DFT results

Ba2CaS3 in P-3m1, #164
functional: HISS
average volume per atom: 29.3 Å3/atom

ScGe2SbSeS4 in Cm, #8
functional: HSE06
average volume per atom: 24.2 Å3/atom

CsRbNa2Ti2O6 in Amm2, +3.6% uniaxial strain along [100]
functional: PBEsol
average volume per atom: 15.5 Å3/atom

MgNiO2 in Pmmm, #47, uniaxially strained by -4.5% along [001]
functional: PET-OMat-S (machine-learned potential)
average volume per atom: 9.3 Å3/atom

Zn4SSe2Te in Pmm2, #25
functional: MS0
average volume per atom: 23.4 Å3/atom

InO in Immm, #71
functional: PBEsol
average volume per atom: 18.0 Å3/atom

La2O2Se in I4/mmm, +1% biaxial strain in the (001) plane
functional: r2SCAN
average volume per atom: 20.9 Å3/atom
experimental value: unstrained La2O2Se (P-3m1): volume 20.44 Å³/atom (diffraction)

Zr2AgAl in P4/mmm, #123, uniaxially strained by +1.5% along [110]
functional: r2SCAN
average volume per atom: 19.5 Å3/atom

Cs2AuI in Cmcm, #63
functional: PBEsol
average volume per atom: 46.8 Å3/atom

CdHfF6 in Fm-3m, #225
functional: r2SCAN+D3(BJ)
average volume per atom: 18.7 Å3/atom

In3PAsSb in P3m1, #156
functional: r2SCAN+SOC
average volume per atom: 29.7 Å3/atom

MgCdTe2 in P-4m2
functional: r2SCAN-L
average volume per atom: 34.4 Å3/atom

YScIn2N4 in I4/mmm, at 4 GPa
functional: PET-OMat-S+D3(BJ) (machine-learned potential)
average volume per atom: 12.6 Å3/atom

Hg4ZnSe2Te3 in R3m, #160
functional: PET-OMat-S (machine-learned potential)
average volume per atom: 33.0 Å3/atom

Gd2MnFe2 in Immm, #71, at p = 5 GPa
functional: PET-OMat-S (machine-learned potential)
average volume per atom: 17.3 Å3/atom

Zr8SiGe3 in P422, #89
functional: r2SCAN
average volume per atom: 19.9 Å3/atom

NbRu2Al in Fm-3m, -0.8% uniaxial strain along [001]
functional: SevenNet-0 (machine-learned potential)
average volume per atom: 14.9 Å3/atom
experimental value: unstrained NbRu2Al (Fm-3m): volume 14.43 Å³/atom (diffraction)

ZrTiVSi6 in Cm
functional: HSE06
average volume per atom: 14.3 Å3/atom

Cs3GaF6 in P-1, #2
functional: PET-MAD-S 1.6+D3(BJ) (machine-learned potential)
average volume per atom: 20.4 Å3/atom
experimental value: Cs3GaF6 (Fm-3m): volume 21.08 Å³/atom (diffraction)

Ga3AlP2As2 in R3m, +2% biaxial strain in the (11-20) plane
functional: PBEsol
average volume per atom: 22.1 Å3/atom

Li2TlAsS4 in I-42m, #121
functional: LDA
average volume per atom: 20.8 Å3/atom

HfMoSi4C6 in Pmm2
functional: MS1
average volume per atom: 11.6 Å3/atom

Zr4CN in Cmmm, #65
functional: HSE06
average volume per atom: 16.4 Å3/atom

antiperovskite Sr3SnO in Pm-3m
functional: PBEsol
average volume per atom: 26.4 Å3/atom